{"formula": "Pt7Ni2", "sg": "P-31m", "case": "at 7.5 GPa", "xc": "DFT-HSE06", "mean atomic volume [Å^3/atom]": 14.2}
{"formula": "YAgAu2", "sg": "P4/mmm", "xc": "DFT-HSE06", "mean atomic volume [Å^3/atom]": 20.6}
{"formula": "Y2C electride", "sg": "R-3m, #166", "case": "(0001) biaxial strain, ε = +1.6%", "xc": "DFT (LDA)", "mean atomic volume [Å^3/atom]": 22.0, "observed": "unstrained Y2C (R-3m): volume = 22.71 Å³/atom (diffraction)"}
{"formula": "HfTa2Zr3N6", "sg": "P-6m2", "xc": "PET-OMat-S (machine-learned potential)", "mean atomic volume [Å^3/atom]": 11.5}